TaBaO3 (Pm-3m, no. 221), +2% biaxial strain in the (111) plane, other dimensions held
functional: rev-vdW-DF2
density of states within about 0.2 eV of the Fermi energy: 0.248 states/eV per atom
ΔE vs. the undeformed cell: 14.07 meV per atom
mean in-plane normal stress in the tension-positive convention: 7.789 GPa

ordered Mg0.75Zn0.25O (R3m, no. 160), +2% biaxial strain in the (0001) plane
functional: rigid-ion Morse (force field)
ΔE vs. the undeformed cell: 8.438 meV per atom
mean in-plane normal stress in the tension-positive convention: 6.879 GPa

W3MoO12 (I4mm), +1.6% uniaxial strain along [001], other dimensions held
functional: rev-vdW-DF2
remark: doubtful
hole effective mass (harmonic mean over directions): 1.596 m_0

AlIn2P2As (P3m1, no. 156)
functional: r2SCAN
formation energy per atom: -0.46 eV per atom

Pt2SnSb2Te6 (R3m, no. 160), -2% biaxial strain in the (0001) plane
functional: rev-vdW-DF2
strain along the (0001) plane normal: 2.909 %

silicon carbide (Cm, no. 8)
functional: Tersoff (force field)
mean atomic volume: 12.1 Å^3/atom
lab value: SiC (24-layer polytype, R3m): volume 10.37 Å³/atom (diffraction)

ordered CdSe0.375Te0.625 (Pm, no. 6), Pm order with 54% unlike pairs
functional: r2SCAN
relative energy vs. the Pm ordering with 46% heteroatomic pairs: -2.308 meV per atom

ordered In0.5Ga0.5 (C2/m, no. 12)
functional: PBE
formation energy per atom: 0.04 eV per atom

Ga2SbPAs2 (I-4m2, no. 119)
functional: PBEsol
density of states within about 0.2 eV of the Fermi energy: 0.436 states/eV per atom

PbSi2C3 (P3m1, no. 156), at 1.5 GPa
functional: PET-OMat-S (machine-learned potential)
lowest optical-branch frequency at the BZ center (negative for an imaginary mode): 102.4 cm-1

NbZrS2Te2, sheet, -1.2% biaxial strain in its plane
functional: r2SCAN
nearest-neighbor distance averaged over all atoms: 2.609 angstrom
separation of the outermost nuclei along the surface normal: 3.859 angstrom
shortest Zr–neighbor distance in the first coordination shell: 2.546 angstrom
maximum first-shell bond length around zirconium: 2.546 angstrom

NbRuSr2O6 (C2/m, no. 12), +2% uniaxial strain along [010]
functional: PBE
magnetic moment: 0.10 μ_B/atom

ordered SnS0.8Se0.2 (C2/m, no. 12)
functional: HSE06@PBE
remark: doubtful: the step to a band edge, which was taken from another method's bands, may not hold here
calculated energy band gap: 0.00 eV
lab value: SnS0.8Se0.2 (alloy, orthorhombic, Pnma): smallest direct gap 1.2 eV (film, UV-Vis transmission)

antimony triselenide (Pnma, no. 62), +3% uniaxial strain along [010]
functional: PET-MAD-S 1.6+D3(BJ) (machine-learned potential)
ΔE vs. the undeformed cell: 4.041 meV per atom
stress along the uniaxial loading direction (positive for tension): 1.530 GPa

Nb2ZrN3 (Immm, no. 71)
functional: BLYP
density of states within about 0.2 eV of the Fermi energy: 0.400 states/eV per atom

GaB2N2P (P3m1, no. 156)
functional: PBEsol
conduction-band effective mass: 0.42 m_0

Sn5MgO6, 2D sheet
functional: PBE
remark: doubtful
ionization potential: 5.01 eV

TiNbSr2O6 (I4/m, no. 87)
functional: PBEsol
density of states within about 0.2 eV of the Fermi energy: 0.212 states/eV per atom

strontium hafnate (P4/mbm, no. 127), -1.5% biaxial strain in the (110) plane
functional: PET-OMAD-S (machine-learned potential)
mean atomic volume: 13.2 Å^3/atom

MgSnSe2 (R-3m, no. 166)
functional: PBEsol
lattice parameter along the a axis: 4.048 angstrom
cell parameter along the c axis: 19.98 angstrom
theoretical density: 5.287 g/cm3
nearest-neighbor distance averaged over all atoms: 2.821 angstrom

Cu3GeO4 (Cm, no. 8)
functional: vdW-DF-cx
calculated energy band gap: 0.00 eV

InAl2N3 (Cmc2_1, no. 36), +3% biaxial strain in the (001) plane
functional: PBE
mean atomic volume: 12.7 Å^3/atom

GeHf3O8 (P2/m, no. 10)
functional: MACE-MPA-0 (machine-learned potential)
configurational energy (Pmmm ordering taken as zero): -7.466 meV per atom

Zr2N2O (P2_1/m, no. 11), +3% biaxial strain in the (001) plane
functional: PET-MAD-S 1.6 (machine-learned potential)
remark: without LO-TO splitting
top zone-centre optical mode: 678 cm-1

Co6RhRu (Pmm2, no. 25), +1.8% shear strain between [010] and [001]
functional: PET-OMat-S (machine-learned potential)
ΔE vs. the undeformed cell: 1.128 meV per atom
stress in shear: 1.677 GPa

GeNb2O6 (R3)
functional: HSE06@PBE
calculated energy band gap: 3.52 eV

cobalt(II) telluride (P6_3/mmc, no. 194)
functional: WC
remark: doubtful: it includes the strain energy of another functional's geometry
formation energy per atom: 0.10 eV per atom
lab value: formation enthalpy -38 kJ/mol, or -0.197 eV/atom (298 K)

silicon dioxide (P3_121, no. 152)
functional: HSE06+D4
calculated energy band gap: 7.85 eV
lab value: band gap 9.0 eV (quartz, approximate)

Nb2TaAsO10 (Pm, no. 6), on the lattice of TaNb2VO10
functional: MS2
calculated smallest direct gap: 2.627 eV

SnSSe, 2D sheet
functional: PBE
conduction-band effective mass: 0.35 m_0

YGa2InN4 (P-42m, no. 111)
functional: SevenNet-0 (machine-learned potential)
mean atomic volume: 14.5 Å^3/atom

ordered GeS0.5Se0.5 (R-3m, no. 166)
functional: rSCAN
remark: doubtful: it includes the strain energy of another functional's geometry
formation energy per atom: -0.15 eV per atom